Q: What does a Pourbaix diagram (r2SCAN, with tabulated energies of ions and oxides) give for thorium ruthenium boride (ThRu₂B₂) [Fddd, #70] (pH: 7)?
A: The Pourbaix decomposition energy at pH 7 and −0.3 V is 1.41 eV/atom, the fraction of non-O, non-H atoms dissolved or released as gas at pH 7 and −0.3 V is 40 % and the volume of O-bearing solid corrosion products normalized to the volume of material consumed (pH 7, −0.3 V) is 0.60.